{"formula": "WS₂", "case": "isolated sheet, -1% biaxial strain in its plane", "xc": "GFN1-xTB (tight binding)", "calculated bandgap [eV]": 2.34}
{"formula": "ZrHf₂S₂Se₄", "sg": "Cm, no. 8", "case": "at 8 GPa", "xc": "SCAN", "remark": "doubtful: the gap is so narrow that the bands may be crossed or inverted", "calculated bandgap [eV]": 0.12}
{"formula": "AlTi₃Ge₂", "sg": "P6₃/mmc, no. 194", "xc": "PET-MAD-S 1.6 (machine-learned potential)", "remark": "without LO-TO splitting", "highest Γ-point phonon frequency [1/cm]": 364}
{"formula": "Fe", "sg": "Fm3̄m, no. 225", "lab value": "volume = 11.58 Å³/atom (diffraction)", "xc": "SevenNet-0 (machine-learned potential)", "atomic volume [Å^3/atom]": 10.7}
{"formula": "Ga₃InS₄", "sg": "P3m1, no. 156", "xc": "r2SCAN+D3(BJ)", "remark": "doubtful", "electron effective mass m* [mₑ]": 0.53}
{"formula": "CdCoO3", "sg": "P4/mmm", "case": "at 2 GPa", "xc": "DFT (PBE)", "total magnetic moment per atom [Bohr magnetons per atom]": 0.46}
{"formula": "AlHfC₂", "sg": "P4/mmm, no. 123", "xc": "PW91", "E_form [eV atom⁻¹]": -0.10}
{"formula": "Ru", "lab value": "volume = 13.57 Å³/atom (diffraction)", "xc": "GFN1-xTB (tight binding)", "atomic volume [Å^3/atom]": 14.1}
{"formula": "Na₄SeSO₈", "sg": "F222, no. 22", "case": "-3.6% uniaxial strain along [100]", "xc": "PET-OMat-S (machine-learned potential)", "energy relative to the unstrained structure [meV/atom]": 3.420, "σ_uniaxial (tensile > 0) [GPa]": -2.283}
{"formula": "Al₁₂MoWTi₂", "sg": "I4/mmm, no. 139", "case": "at 6 GPa", "xc": "PET-MAD-S 1.6 (machine-learned potential)", "atomic volume [Å^3/atom]": 14.4}
{"formula": "CdHgSeTe", "sg": "R3m, no. 160", "case": "on the lattice of HgZnSeTe", "xc": "AM05", "calculated bandgap [eV]": 0.00}
{"formula": "Se₃MoO₁₂", "sg": "P4, no. 75", "xc": "DFT (PBEsol)", "calculated density [g/cm^3]": 4.044, "avg. NN distance r_NN [Å]": 1.708, "unit cell dimension a [Å]": 4.859, "c [Å]": 9.128, "avg. NN distance at the Se site (5 neighbors) [Å]": 1.777}
{"formula": "skutterudite NiSb₃", "xc": "DFT (PBEsol)", "calculated density [g/cm^3]": 7.450, "avg. NN distance r_NN [Å]": 2.547, "unit cell dimension a [Å]": 9.110, "avg. NN distance at the Sb site (4 neighbors) [Å]": 2.744}
{"formula": "SnPbSTe", "sg": "R3m, no. 160", "case": "-0.5% biaxial strain in the (0001) plane", "xc": "MACE-MPA-0 (machine-learned potential)", "energy relative to the unstrained structure [meV/atom]": 0.243, "average in-plane stress (tensile positive) [GPa]": -0.253}
{"formula": "chalcopyrite AgGaS2", "sg": "I-42d", "case": "started as I-42d", "lab value": "band gap = 2.7 eV (77 K, photoluminescence excitation)", "xc": "WC", "calculated bandgap [eV]": 0.81}
{"formula": "Al₁₀MoNb", "sg": "R3̄, no. 148", "xc": "PET-OMat-S (machine-learned potential)", "Voigt–Reuss–Hill shear modulus [GPa]": 80.77, "modulus of elasticity (Hill average) [GPa]": 193.3, "second-order elastic constant C11 [GPa]": 187.0, "second-order elastic constant C12 [GPa]": 31.27, "second-order elastic constant C13 [GPa]": 78.01, "second-order elastic constant C33 [GPa]": 229.2}
{"formula": "Zr₂PbBaO₆", "sg": "Pmm2, no. 25", "case": "+3% biaxial strain in the (001) plane, other dimensions held", "xc": "LAK", "remark": "doubtful", "hole conductivity effective mass (directional harmonic mean) [mₑ]": 1.791}
{"formula": "SnGe2Si3N8", "sg": "Pm", "case": "-1.2% biaxial strain in the (010) plane", "xc": "r2SCAN meta-GGA", "low-frequency dielectric constant": 9.7}
{"formula": "VTiW₂Se₈", "sg": "Cmm2, no. 35", "xc": "PET-OMAD-S (machine-learned potential)", "remark": "without LO-TO splitting", "highest Γ-point phonon frequency [1/cm]": 338}
{"formula": "cubic perovskite SnPbO₃", "sg": "Pm3̄m, no. 221", "xc": "DFT (PBE)", "Voigt–Reuss–Hill shear modulus [GPa]": 79.68, "modulus of elasticity (Hill average) [GPa]": 202.0, "second-order elastic constant C11 [GPa]": 260.8, "second-order elastic constant C12 [GPa]": 87.15, "second-order elastic constant C44 [GPa]": 75.25}
{"formula": "ZrSe₃", "sg": "P2₁/m, no. 11", "case": "+2% uniaxial strain along [010]", "lab value": "unstrained ZrSe3 (ZrSe3 type, P21/m): optical gap = 1.25 eV", "xc": "GFN1-xTB (tight binding)", "remark": "doubtful: the gap is so narrow that the bands may be crossed or inverted", "calculated bandgap [eV]": 0.10}
{"formula": "NaCdCrF6", "sg": "P-31c", "xc": "PBE+U", "maximum site-projected spin moment [μ_B]": 2.910}
{"formula": "AlGaSc₂Se₆", "sg": "R3, no. 146", "xc": "DFT (PBEsol)", "hole conductivity effective mass (directional harmonic mean) [mₑ]": 0.312}
{"formula": "W₂NiCsO₈", "sg": "P3̄m1, no. 164", "xc": "PBE+U", "unit cell dimension a [Å]": 5.877, "c [Å]": 8.196}
{"formula": "AlAs", "lab value": "smallest direct gap = 3.03 eV (zincblende, 300 K, excitonic gap, photoluminescence)", "xc": "GLLB-SC", "calculated smallest direct gap [eV]": 3.299}
{"formula": "cubic TiSrO₃", "sg": "Pm3̄m, no. 221", "lab value": "smallest direct gap = 3.75 eV (perovskite, ellipsometry)", "xc": "r2SCAN meta-GGA", "calculated smallest direct gap [eV]": 2.676}
{"formula": "2H-WSSe", "case": "+2% biaxial strain in the (0001) plane", "xc": "r2SCAN+D3(BJ)", "energy relative to the unstrained structure [meV/atom]": 12.47, "average in-plane stress (tensile positive) [GPa]": 5.133}
{"formula": "wurtzite InAs", "sg": "P63mc", "lab value": "InAs (F-43m): volume = 27.79 Å³/atom (diffraction)", "xc": "GFN1-xTB (tight binding)", "atomic volume [Å^3/atom]": 28.1}
{"formula": "Hg₂Mg₂Se₃Te", "sg": "Cm, no. 8", "xc": "revPBE", "E_form [eV atom⁻¹]": -0.74}
{"formula": "Zn5S2Se2Te", "sg": "R3m", "case": "+0.8% biaxial strain in the (10-10) plane", "xc": "PET-MAD-S 1.6 (machine-learned potential)", "atomic volume [Å^3/atom]": 22.8}
{"formula": "Cu2Sc3GaO8", "sg": "R-3m", "case": "-3% biaxial strain in the (11-20) plane", "xc": "DFT (PBE)", "total magnetic moment per atom [Bohr magnetons per atom]": 0.14}
{"formula": "ScInGaN3", "sg": "Imm2", "case": "+2.4% biaxial strain in the (001) plane", "xc": "DFT (PBEsol)", "min. optical phonon freq. at Γ (imag. as negative) [1/cm]": 121.0, "average high-frequency dielectric constant": 7.051, "static refractive index n(0) averaged over directions": 2.655}